Calculated properties

When orthorhombic W12In11CuO48 (Fmmm, no. 69) is calculated with r2SCAN+U, the bulk modulus is 200 GPa. We ran r2SCAN on tetragonal WMgSiN4 (I-4, no. 82) and found that its bulk modulus is 112 GPa. We ran r2SCAN on LiZr3Zn2N (Fd-3m) and found that its bulk modulus is 114 GPa. We ran r2SCAN on Bi6MoO12 (R-3) and found that its bulk modulus is 69 GPa. When cubic Mn2Sb2O7 (manganese pyroantimonate) (Fd-3m, no. 227) is calculated with r2SCAN+U, the bulk modulus is 174 GPa. When hexagonal RhEr3B4 (P-6m2, no. 187) is calculated with r2SCAN, the bulk modulus is 148 GPa. When monoclinic Nb4Ga20SiO40 (C2/m, no. 12) is calculated with r2SCAN, the bulk modulus is 172 GPa. We ran r2SCAN+rVV10 on rhombohedral HgTiO3 (mercury titanate) (R3c, no. 161) and found that its bulk modulus is 168 GPa. When rhombohedral WB6O12 (R-3, no. 148) is calculated with r2SCAN, the bulk modulus is 16 GPa. We ran r2SCAN on monoclinic TcNb7Cu2O20F (Cm, no. 8) and found that its bulk modulus is 220 GPa. When NiTi2Mo7S18 (Cm) is calculated with r2SCAN, the bulk modulus is 52 GPa. We ran r2SCAN on monoclinic AlGaBeGeN4 (Pc, no. 7) and found that its bulk modulus is 205 GPa. When monoclinic BiK3O (C2/m, no. 12) is calculated with r2SCAN+rVV10, the bulk modulus is 15 GPa. When tetragonal ZnRu4Si3 (P4/mmm, no. 123) is calculated with r2SCAN, the bulk modulus is 264 GPa. When Nb3AsS3 (P63/m) is calculated with r2SCAN, the bulk modulus is 93 GPa. We ran r2SCAN on tetragonal ordered Mg0.5Zn0.5O (I41/amd, no. 141) and found that its bulk modulus is 179 GPa. When monoclinic Zr2Hf4Cs2C3O6 (P21/c, no. 14) is calculated with r2SCAN, the bulk modulus is 111 GPa. As measured, CuI (F-43m) has a bulk modulus of 35.5 GPa. We ran r2SCAN+D4 on CuI (P-3m1) and found that its bulk modulus is 23 GPa. We ran r2SCAN on hexagonal ZnCaS2 (P63mc, no. 186) and found that its bulk modulus is 58 GPa. Experimentally, MnAs (P63/mmc) has a bulk modulus of 28.8 GPa (single crystal, Reuss value from compliances measured by Dörfler and Bärner). We ran r2SCAN on MnAs (Fm-3m) and found that its bulk modulus is 82 GPa. When cubic Ru3Zr4FeTe4 (P-43m, no. 215) is calculated with r2SCAN+rVV10, the bulk modulus is 154 GPa. We ran r2SCAN on LiZr2Zn3 (P4332) and found that its bulk modulus is 92 GPa. Experimentally, ZnSiO3 (C2/c) has a bulk modulus of 75 GPa (clinopyroxene HT-C2/c). We ran r2SCAN+rVV10 on monoclinic zinc metasilicate pyroxene and found that its bulk modulus is 99 GPa. When tetragonal Pt8Pd4Th (I4/mmm, no. 139) is calculated with r2SCAN, the bulk modulus is 205 GPa.